Simulation summary

Compound & Space group & System & Method & Remark & Result & measured \\
\hline
Au4HfScSi2 & Amm2 & -0.8% biaxial strain in the (001) plane & DFT-PBEsol & - & near-Fermi-level density of states (DOS, window half-width ≈ 0.2 eV) 0.296 states/eV per atom; E_strained − E_unstrained 1.761 meV/atom; average in-plane stress (tensile positive) -2.110 GPa & - \\
MoV2C2 & Cmc21 & - & MS-B86bl & - & near-Fermi-level density of states (DOS, window half-width ≈ 0.2 eV) 0.547 states/eV per atom & - \\
B2 GaCo & - & +1.5% biaxial strain in the (111) plane & OFR2 & - & near-Fermi-level density of states (DOS, window half-width ≈ 0.2 eV) 0.696 states/eV per atom; average vF 2.537 10⁵ m/s; E_strained − E_unstrained 5.031 meV/atom; average in-plane stress (tensile positive) 5.769 GPa & - \\
VPtSe3Te & Cm & - & rev-vdW-DF2 & - & near-Fermi-level density of states (DOS, window half-width ≈ 0.2 eV) 0.490 states/eV per atom; spin polarization near the Fermi level 51.43 %; largest atomic spin magnetic moment 0.975 Bohr magnetons & - \\
LuNb2Al4 & I4/mmm & - & optB88-vdW & - & near-Fermi-level density of states (DOS, window half-width ≈ 0.2 eV) 0.490 states/eV per atom & - \\
Ga4Sc2Hf & Immm & on the lattice of HfTi2Ga4 & DFT-r2SCAN & - & near-Fermi-level density of states (DOS, window half-width ≈ 0.2 eV) 0.755 states/eV per atom & - \\
Heusler Co2MnGe & - & +2% biaxial strain in the (111) plane & TM & - & near-Fermi-level density of states (DOS, window half-width ≈ 0.2 eV) 0.338 states/eV per atom; average vF 4.831 10⁵ m/s; spin polarization near the Fermi level 96.89 %; largest atomic spin magnetic moment 3.051 Bohr magnetons & unstrained Co2MnGe (Fm-3m): ordered moment 3.25 μB (for Mn, XMCD) \\
Pd2Ti & I4/mmm & at 20 GPa & WC & - & near-Fermi-level density of states (DOS, window half-width ≈ 0.2 eV) 0.638 states/eV per atom; average vF 3.528 10⁵ m/s & - \\
AgTeS2 & Pmn21 & +1% biaxial strain in the (010) plane & DFT-HSE06 & - & near-Fermi-level density of states (DOS, window half-width ≈ 0.2 eV) 0.119 states/eV per atom; E_strained − E_unstrained 0.675 meV/atom; average in-plane stress (tensile positive) 0.403 GPa & - \\
titanium(II) sulfide & P-6m2 & +0.8% biaxial strain in the (11-20) plane & DFT-HSE06 & - & near-Fermi-level density of states (DOS, window half-width ≈ 0.2 eV) 0.097 states/eV per atom & - \\
AuAgV6 & Pm-3 & - & DFT (LDA) & - & near-Fermi-level density of states (DOS, window half-width ≈ 0.2 eV) 1.790 states/eV per atom & - \\
Ni2Sn3 & P-3m1 & - & DFT (LDA) & - & near-Fermi-level density of states (DOS, window half-width ≈ 0.2 eV) 0.536 states/eV per atom & - \\
Ag3Ga & P63/mmc & - & DFT-r2SCAN & - & near-Fermi-level density of states (DOS, window half-width ≈ 0.2 eV) 0.282 states/eV per atom & - \\
beta-plutonium(III) oxide & - & +3.6% uniaxial strain along [11-20], other dimensions held & SOGGA11 & doubtful & near-Fermi-level density of states (DOS, window half-width ≈ 0.2 eV) 1.877 states/eV per atom; spin polarization near the Fermi level 100 % & - \\
SrNiMnGe2 & I-4m2 & -1.5% biaxial strain in the (110) plane, other dimensions held & DFT-PBEsol & - & near-Fermi-level density of states (DOS, window half-width ≈ 0.2 eV) 0.700 states/eV per atom; spin polarization near the Fermi level 8.64 %; largest atomic spin magnetic moment 2.613 Bohr magnetons; E_strained − E_unstrained 4.889 meV/atom; average in-plane stress (tensile positive) -2.786 GPa & - \\
Cr2CoSe4 & C2/m & +3% biaxial strain in the (001) plane & DFT (LDA) & - & near-Fermi-level density of states (DOS, window half-width ≈ 0.2 eV) 0.768 states/eV per atom; spin polarization near the Fermi level 17.05 %; largest atomic spin magnetic moment 2.786 Bohr magnetons & - \\
AlFe2B2 MAB phase & - & +2.4% biaxial strain in the (001) plane & DFT-PBEsol & - & near-Fermi-level density of states (DOS, window half-width ≈ 0.2 eV) 0.602 states/eV per atom; spin polarization near the Fermi level -8.54 %; largest atomic spin magnetic moment 1.079 Bohr magnetons; E_strained − E_unstrained 14.29 meV/atom; average in-plane stress (tensile positive) 10.04 GPa & unstrained AlFe2B2 (Cmmm): ordered moment 1.19 μB (powder, for Fe, 2 K, saturation magnetization per Fe atom) \\
CaCu6As2 & P4/mmm & - & DFT-r2SCAN & - & near-Fermi-level density of states (DOS, window half-width ≈ 0.2 eV) 0.299 states/eV per atom & - \\
Ga4AgCuPt2 & Pm & - & DFT-HSE06 & - & near-Fermi-level density of states (DOS, window half-width ≈ 0.2 eV) 0.202 states/eV per atom & - \\
Cu4Ta3 & I4/mmm & - & MS-B86bl & - & near-Fermi-level density of states (DOS, window half-width ≈ 0.2 eV) 0.708 states/eV per atom & - \\
L12 GaPt3 & - & +2.25% shear strain between [110] and [001] & DFT-PBEsol & - & near-Fermi-level density of states (DOS, window half-width ≈ 0.2 eV) 0.648 states/eV per atom; average vF 3.553 10⁵ m/s; E_strained − E_unstrained 2.542 meV/atom; τ 2.529 GPa & - \\
Ti2NbMo3 & R-3m & - & r2SCAN+rVV10 & - & near-Fermi-level density of states (DOS, window half-width ≈ 0.2 eV) 0.610 states/eV per atom & - \\
Ru2TaP2 & P-3m1 & on the lattice of TaNi2P2 & rSCAN & - & near-Fermi-level density of states (DOS, window half-width ≈ 0.2 eV) 0.564 states/eV per atom & - \\
IrBa2O4 & I4/mmm & - & DFT (LDA) & - & near-Fermi-level density of states (DOS, window half-width ≈ 0.2 eV) 0.537 states/eV per atom & - \\
HfSeTe & Immm & at 4.5 GPa & rVV10 & - & near-Fermi-level density of states (DOS, window half-width ≈ 0.2 eV) 0.077 states/eV per atom & - \\
Mn7Ru & Im-3m & - & rMS-RPBEl & doubtful: the cell isn't fully relaxed & near-Fermi-level density of states (DOS, window half-width ≈ 0.2 eV) 0.899 states/eV per atom; spin polarization near the Fermi level 84.01 %; largest atomic spin magnetic moment 3.135 Bohr magnetons & - \\
Ru5InAl4 & P4/mmm & on the lattice of Fe5InAl4 & DFT-r2SCAN & - & near-Fermi-level density of states (DOS, window half-width ≈ 0.2 eV) 0.712 states/eV per atom & - \\
Zn2Ni4Y3 & C2/m & on the lattice of Sc3Ni4Zn2 & AM05 & - & near-Fermi-level density of states (DOS, window half-width ≈ 0.2 eV) 0.489 states/eV per atom & - \\
VW2S4Te2 & P3m1 & - & r2SCAN+D3(BJ) & - & near-Fermi-level density of states (DOS, window half-width ≈ 0.2 eV) 0.175 states/eV per atom; spin polarization near the Fermi level -80.10 %; largest atomic spin magnetic moment 0.787 Bohr magnetons & - \\
LiPt3Sr2Sb4 & P-4m2 & - & DFT-PBEsol & - & near-Fermi-level density of states (DOS, window half-width ≈ 0.2 eV) 0.356 states/eV per atom & - \\
Au4PtSc5 & P4/mmm & - & LAK & - & near-Fermi-level density of states (DOS, window half-width ≈ 0.2 eV) 0.614 states/eV per atom & - \\
PtTiGe2 & Pmc21 & - & DFT-PBEsol & - & near-Fermi-level density of states (DOS, window half-width ≈ 0.2 eV) 0.578 states/eV per atom & - \\